Zn substituting for Cd in MgCdHg2Te4 in P-42m (1 in 4) was studied in GGA-PBEsol, where its calculated maximum gap around the Fermi energy equals 0.286 eV and its calculated E_gap (HOMO-LUMO) equals 0.286 eV.
O incorporated on the F sublattice in a sheet of titanium monofluoride (1-in-18 replacement) was studied in LDA, where its near-Fermi-level density of states (DOS, window half-width ≈ 0.4 eV) equals 0.219 states/eV per atom.
Within r²SCAN, a neutral Ta vacancy defect (16-fold site) in Ta4Cr9 in R-3m (supercell of 52 atoms, under chromium-rich conditions) is found to have an E_form of 5.6 eV.
Within PET-MAD-S 1.6 (machine-learned potential), a neutral vanadium vacancy defect in V3Mo4 in R-3 (supercell of 28 atoms, under molybdenum-rich conditions) is found to have an E_form of 3.6 eV.
Within HSE, ScTiSnN in P63mc is found to have a near-Fermi-level density of states (DOS, window half-width ≈ 0.2 eV) of 0.374 states/eV per atom.
Within r²SCAN, I incorporated on the Te sublattice in In2Te in P-3m1 (1-in-9 replacement) (remark: doubtful) is found to have a near-Fermi-level density of states (DOS, window half-width ≈ 0.4 eV) of 0.259 states/eV per atom.
Zn incorporated on the Ga sublattice in Sc5Ga2Te in Fmmm (1-in-8 replacement) was studied in GGA-PBEsol, where its near-Fermi-level density of states (DOS, window half-width ≈ 0.4 eV) equals 1.164 states/eV per atom.
As incorporated on the Se sublattice (site 6 of 6) in TiMo2Se6 in P3m1 (1-in-24 replacement) was studied in r²SCAN+rVV10, where its near-Fermi-level density of states (DOS, window half-width ≈ 0.4 eV) equals 0.295 states/eV per atom.
Within rev-vdW-DF2, tantalum(IV) sulfide in Cmcm is found to have an average volume per atom of 19 Å³ per atom. Experiment gives TaS2 (Fmm2) a volume of 35.06 Å³/atom (diffraction).
Within r²SCAN, the (100) surface of Ta2CoSi2 in C2/m (d_slab = 12.6 Å) is found to have a near-Fermi-level density of states (DOS, window half-width ≈ 0.2 eV) of 0.553 states/eV per atom.
YRh2Sn in P6_3/mmc was studied in r²SCAN, where its cell parameter a equals 4.456 Å and its lattice parameter c equals 8.998 Å.
La incorporated on the Ba sublattice in Ba2Pt4Ga3Sb in C222 (1-in-6 replacement) was studied in WC, where its near-Fermi-level density of states (DOS, window half-width ≈ 0.4 eV) equals 0.424 states/eV per atom.
Within HSE, LaCu4In in F-43m is found to have a calculated maximum gap around the Fermi energy of 0.407 eV and a calculated E_gap (HOMO-LUMO) of 0.407 eV.
Cr2CoB2 in P4/mbm was studied in r²SCAN, where its magnetic moment per atom equals 0.9 Bohr magnetons per atom.
The (10-10) surface of La6GaSn2 in P-62m (d_slab = 21.2 Å) was studied in PET-OMAD-S (machine-learned potential), where its γ_surf equals 0.7 J m-2.
YSc3Al2N6 in Cm was studied in MACE-MPA-0 (machine-learned potential), where its average volume per atom equals 11 Å³ per atom.
Within r²SCAN+rVV10, a neutral Te vacancy defect (site 2 of 2) in Co2Te2ClBr in Pmm2 (24-atom cell, chemical potentials of the pure elements) is found to have an E_form of 1.2 eV.
Within PBEsol+D3(BJ), a neutral Cd interstitial in Cd2HgTe3 in C2 (24-atom cell, chemical potentials of the pure elements) (remark: doubtful: it includes the strain energy of another functional's geometry) is found to have an E_form of 0.4 eV.
Within HSE, a neutral Ag vacancy defect (site 2 of 2) in MgAg6Al in P-6m2 (24-atom cell, chemical potentials of the pure elements) (remark: doubtful: it includes the strain energy of another functional's geometry) is found to have an E_form of 0.8 eV.
B8N3P4As in Pmm2 was studied in HSE, where its cell parameter a equals 3.001 Å, its unit-cell parameter b equals 6.007 Å and its lattice parameter c equals 8.432 Å.
The (10-10) surface of cesium manganese tribromide in P6_3/mmc (d_slab = 19.6 Å) was studied in HSE (remark: not the ground state), where its ionisation energy equals 5.9 eV.
The (010) surface of Y2RhSn in P2_1/m (d_slab = 5.8 Å) was studied in optB88-vdW, where its near-Fermi-level density of states (DOS, window half-width ≈ 0.2 eV) equals 0.673 states/eV per atom.
Within GGA-PBEsol, the (010) surface of MoPAs in Cmc2_1 (d_slab = 22.9 Å) is found to have a vacuum work function of 4.8 eV.
A neutral Y vacancy defect in YIn3N4 in Pm-3m (32-atom cell, chemical potentials of the pure elements) was studied in r²SCAN, where its E_form equals 10.3 eV.
The (001) surface of YRe4Si2 in P4_2/mnm (d_slab = 6.2 Å) was studied in HSE, where its near-Fermi-level density of states (DOS, window half-width ≈ 0.2 eV) equals 0.546 states/eV per atom.
Zn substituting for Al in Sc3AlO in Pm-3m (1 in 8) was studied in GGA-PBEsol, where its substitution energy E_sub equals 0.2 eV.
Within r²SCAN, the (110) surface of VMo4Ir5 in P4/mmm (d_slab = 5.8 Å) is found to have a vacuum work function of 4.7 eV.
Zn incorporated on the Co sublattice in CsCl-type cobalt monosilicide (1-in-16 replacement) was studied in PBEsol+DMFT, where its maximum PM-phase persistent d-shell moment equals 0.268 μ_B and its maximum equal-time d-shell moment equals 1.321 μ_B.
Within r²SCAN, Ta2WMn in Fm-3m is found to have an average volume per atom of 16 Å³ per atom.
The (100) surface of SrCuNiP2 in I-4m2 (d_slab = 12.0 Å) was studied in r²SCAN, where its near-Fermi-level density of states (DOS, window half-width ≈ 0.2 eV) equals 0.369 states/eV per atom.
Within r²SCAN, Ag5Al4 in I4/mmm is found to have a near-Fermi-level density of states (DOS, window half-width ≈ 0.2 eV) of 0.316 states/eV per atom.
The (11-20) surface of HfZr2S6 in P-3m1 (d_slab = 7.0 Å) was studied in MACE-MPA-0 (machine-learned potential), where its γ_surf equals 0.4 J m-2.